Computed values

| formula | symmetry | system | measured | theory | remark | result |
|---|---|---|---|---|---|---|
| LaMgSn₂ | No. 121 | yttrium-for-lanthanum substitution (12-fold site), 1 in 8 | - | r2SCAN+SOC | doubtful: it includes the strain energy of another functional's geometry | substitution energy 0.25 eV |
| Ge₆S₃SeSn₂Te₄ | No. 6 | - | - | HSE06 hybrid DFT | doubtful: it includes the strain energy of another functional's geometry | energy of mixing from SnGe3Se2Te2 and SnGe3S2Te2 in the R3m structure 15.15 meV/atom |
| Cd₂HgTe₃(100) surface | No. 31 | 6.9 Å film | - | GAM | doubtful: it includes the strain energy of another functional's geometry | surface energy 0.17 J/m² |
| GdOs2 | P63/mmc | (10-10) surface, 4.6 Å film | - | r2SCAN meta-GGA | - | work function 3.06 eV |
| Ag₂CaIn | - | slab model of the (10-10) surface, about 8 Å thick (on the ordered crystal's own axes), with Cd for the outermost Ag | - | HSE06 hybrid DFT | - | calculated band gap 0.00 eV |
| Co₃Ru₂ | - | slab model of the (001) surface, about 13 Å thick ({110} on the underlying cubic axes) | - | r2SCAN meta-GGA | doubtful | work function 4.36 eV |
| AuGaSnZr | No. 47 | neutral gallium antisite on the gold site, 32-atom cell | - | optPBE-vdW | - | density of states within about 0.4 eV of the Fermi level 0.439 states/eV per atom |
| C₄CaCdN₄S₄ | No. 5 | - | - | r2SCAN meta-GGA | - | volume 19.5 Å³ per atom |
| NiSi | No. 123 | - | NiSi (Pnma): formation enthalpy -0.447 eV/atom | r2SCAN meta-GGA | - | formation energy -0.26 eV per atom |
| IrMgPtSc | No. 99 | neutral vacancy on the iridium sublattice, 32-atom cell, from the pure elements | - | TM | doubtful: it includes the strain energy of another functional's geometry | formation energy 1.75 eV |
| CsO₄OsRb | No. 82 | - | - | GGA-PBEsol | - | mean electronic relative permittivity 2.533; long-wavelength refractive index (mean over directions) 1.591 |
| InGaAl2N4 | Amm2 | neutral In vacancy, 32-atom cell, from the pure elements | - | HSE06 hybrid DFT | doubtful: it includes the strain energy of another functional's geometry | formation energy 5.89 eV |